Simulation summary

Calculations on CaY₂HfTe₆ [C2/m] with r²SCAN+rVV10 yield a mean atomic volume of 33.8 Å^3/atom.
Calculations on Ba₆BiAl(BO₃)₆ [R3̄] with HSE06 hybrid DFT yield a calculated E_gap of 5.01 eV.
Calculations on CsMo3As3 [P63/m] with r2SCAN meta-GGA yield a ΔEf of -0.28 eV atom⁻¹.
Calculations on ScTiFe₄Ge₂ [P4/mmm] with r2SCAN meta-GGA yield a total magnetic moment per atom of 1.08 μ_B/atom.
With r²SCAN+U, we obtain for double perovskite NiMnIn₂O₆ a total magnetic moment per atom of 0.50 μ_B/atom.
Calculations on NaNi₂Al₂Ge₂SbO₁₂ [C2] with r²SCAN+U yield a total magnetic moment per atom of 0.00 μ_B/atom.
Measurements on V2O5 (Pmmn) find a formation enthalpy of -1550 kJ/mol (298 K, Kubaschewski thermochemical tables). Calculations on V₂O₅ [P4/n] with r²SCAN+U+rVV10 yield a ΔEf of -2.27 eV atom⁻¹.
Calculations on MgSi₇P₂ [I4̄m2] with r2SCAN meta-GGA yield a rigidity modulus of 52 GPa and a Young's modulus of 131 GPa.
Calculations on Hf₂Te [P4/nmm] with r²SCAN+D3 yield a total magnetic moment per atom of 0.00 μ_B/atom.
Calculations on the Ni₃Ga₃Al (101) surface [I4₁/acd] with r2SCAN meta-GGA (remark: on the Ni3Ga2Al2 side of (101), next to Ni) yield a r2SCAN E_act for H₂_ads dissociation of 0.05 eV and a H₂ dissociation TS energy (r2SCAN) of -0.28 eV.
With r²SCAN+rVV10, we obtain for Li₄CdGe₂Te₃Se₄ [C2] a total magnetic moment per atom of 0.00 μ_B/atom.
Calculations on the Ho₃Pt (110) surface [Pnma] with r2SCAN meta-GGA yield a workfunction of 3.41 eV.